First-principles data

With PBE+D3(BJ), we obtain for Hf2ZrVSe8 in P-3m1 (+1% biaxial strain in the (0001) plane) a lattice parameter along the a axis of 3.686 Å, a c-axis length of 23.70 Å, a volumetric mass density of 6.734 g/cm3, a mean NN distance of 2.638 Å, a shortest Se nearest-neighbour distance of 2.551 Å and a maximum first-shell Se–neighbour separation r_max of 2.675 Å.
Calculations on ReMoO5 in #9 (at 4 GPa) with GGA-PBE yield a lattice parameter along the a axis of 12.68 Å, a b-axis lattice constant of 4.797 Å, a c-axis length of 5.388 Å, a volumetric mass density of 7.497 g/cm3, a mean NN distance of 1.879 Å and a shortest Re nearest-neighbour distance of 1.838 Å.
With GGA-PBEsol, we obtain for La2NCl3 in #72 (+1% biaxial strain in the (001) plane) a lattice parameter along the a axis of 6.889 Å, a b-axis lattice constant of 13.83 Å, a c-axis length of 6.040 Å, a volumetric mass density of 4.597 g/cm3, a mean NN distance of 2.626 Å and a shortest Cl nearest-neighbour distance of 2.878 Å. When La2NCl3 (Ibam) is measured, a = 13.758, b = 6.922, c = 6.185 Å (on the paper's own axes).
With PBE+D3(BJ), we obtain for NbW2MoS8 in #25 (+1% biaxial strain in the (010) plane) a lattice parameter along the a axis of 3.224 Å, a b-axis lattice constant of 11.94 Å, a c-axis length of 5.593 Å, a volumetric mass density of 6.268 g/cm3, a mean NN distance of 2.416 Å and a shortest Mo nearest-neighbour distance of 2.417 Å.
With GGA-PBE, we obtain for HfMn6Sn6 in P6/mmm (no spin) a lattice parameter along the a axis of 5.299 Å, a c-axis length of 8.853 Å, a volumetric mass density of 9.414 g/cm3 and a mean NN distance of 2.702 Å. Experiment gives HfMn6Sn6 (P6/mmm) a = 5.449, c = 8.977 Å (300 K, neutron powder diffraction).
Calculations on CuGaSe2 in #194 (+3% biaxial strain in the (0001) plane) with GGA-PBEsol yield a lattice parameter along the a axis of 3.903 Å, a c-axis length of 14.33 Å, a volumetric mass density of 5.118 g/cm3, a mean NN distance of 2.338 Å, a shortest Ga nearest-neighbour distance of 2.621 Å and a maximum first-shell Ga–neighbour separation r_max of 2.621 Å. In experiments on unstrained CuGaSe2 (chalcopyrite, I-42d), the density is 5.57 g/cm³ (298 K).
Calculations on HfZrS3Se in P3m1 (+1.2% biaxial strain in the (0001) plane) with PBE+D3(BJ) yield a lattice parameter along the a axis of 3.686 Å, a c-axis length of 11.59 Å, a volumetric mass density of 5.415 g/cm3, a mean NN distance of 2.576 Å, a shortest Se nearest-neighbour distance of 2.692 Å and a maximum first-shell Se–neighbour separation r_max of 2.692 Å.
Calculations on Co5Ni2SiGe3 in P-6m2 with GGA-PBEsol yield a lattice parameter along the a axis of 3.885 Å, a c-axis length of 9.756 Å, a volumetric mass density of 8.567 g/cm3, a mean NN distance of 2.302 Å, a shortest Si nearest-neighbour distance of 2.243 Å and a maximum first-shell Si–neighbour separation r_max of 2.543 Å.